Calculated properties

CsNaSn2Sb2 [R3m] was studied in HSE, where its calculated band gap Eg equals 0.51 eV.
Within r2SCAN+rVV10, the (110) surface plane of ordered Cd0.5Zn0.5Br2 [#110] (remark: perhaps lowered by a distortion) is found to have a specific surface energy of 0.29 J m⁻².
Within Meep, on r2SCAN+rVV10 with the gap of HSE06, KGaTe2 [#140] is found to have a wire-grid polarisation extinction ratio for 248 nm light of 38.9 dB and a wire-grid polarizer transmittance at 248 nm of 41 %.
Within r²SCAN, half-Heusler TaRuSb is found to have a formation energy from the elements of -0.47 eV/atom.
Within r²SCAN, the (100) surface of KCuO2 [Pmmm] is found to have a specific surface energy of 0.26 J m⁻².
PbSnO3 [R-3] was studied in r2SCAN+rVV10, where its mean atomic volume equals 16.4 Å^3/atom. When PbSnO3 (Fd-3m) is measured, the volume is 15.39 Å³/atom (diffraction).
MgPtO3 [#12] was studied in HSE, where its calculated band gap Eg equals 3.17 eV.
Li2Mn2N3 [#12] was studied in r²SCAN, where its magnetic moment per atom equals 0.00 Bohr magnetons per atom.
Within r²SCAN, CrN [#187] is found to have a mean atomic volume of 8.5 Å^3/atom. Measurements on CrN (Fm-3m) find a volume of 8.92 Å³/atom (diffraction).
Within r²SCAN, Mn5Fe2 [#65] is found to have an incompressibility of 93 GPa.
Within r²SCAN, ZrSiO [#129] is found to have a G of 122 GPa and an elastic modulus of 300 GPa.
Within revTPSS, MoFe5Al2 [#166] (remark: the magnetic order is undecided) is found to have a magnetic moment per atom of 0.49 Bohr magnetons per atom.
VPt3 [#194] (j: 0.85, double counting: fixed, bands: r2scan, kelvin: 600) was studied in r2SCAN+DMFT at 600 K with J = 0.85 eV and a fixed double counting (remark: with mostly assumed scattering), where its paramagnetic DMFT electronic thermal conductivity at 600 K equals 24.9 W/m·K.
Cu2Si2As3P [#31] was studied in r²SCAN, where its decomposition energy ΔEd (compound minus competing phases) equals 44 meV per atom and its electronic DOS g(EF) equals 0.36 per eV per atom.
Within AMSET without the carriers' screening of phonons (r2SCAN's bands fitted to HSE06's, with spin-orbit coupling), CsInTe2 [#122] (temperature: 300, bands: hse06, carriers: electrons, doping: 19) is found to have an electron mobility at room temperature (AMSET) of 38 cm2/V·s, a μe (AMSET, 300 K, second-best axis) of 42 cm2/V·s, a fraction of electron scattering due to polar phonons in the pure crystal at room temperature of 96 %, a polar optical phonon scattering rate of electrons in the pure crystal at room temperature of 127.8 per ps, an electron mobility at n = 10¹⁹ cm⁻³ and 300 K (AMSET) of 30 cm2/V·s and an electrical conductivity at an electron concentration of 10¹⁹ cm⁻³ and 300 K (AMSET) of 48 S/cm.
Within Boltzmann equation in PET-MAD, on a structure that the potential relaxed and DFT didn't, Hg2CdZnS4 [I-42m] (temperature: 300) is found to have a MLIP-BTE ⟨κ_lat⟩ at room temperature of 0.85 W/m·K, a largest eigenvalue of the κl tensor at room temperature (MLIP + BTE) of 0.97 W/m·K, a MLIP-BTE phonon thermal conductivity at room temperature, minimised over all directions of 0.61 W/m·K, an anisotropy factor κ_lat(max)/κ_lat(min) at room temperature from the BTE with MLIP force constants of 1.59, an average lattice thermal conductivity without isotope scattering at room temperature from the Boltzmann transport equation with a machine-learned interatomic potential of 0.86 W/m·K and an average fractional linewidth Γ/ω at room temperature from the phonon BTE with an ML potential of 5.52 %.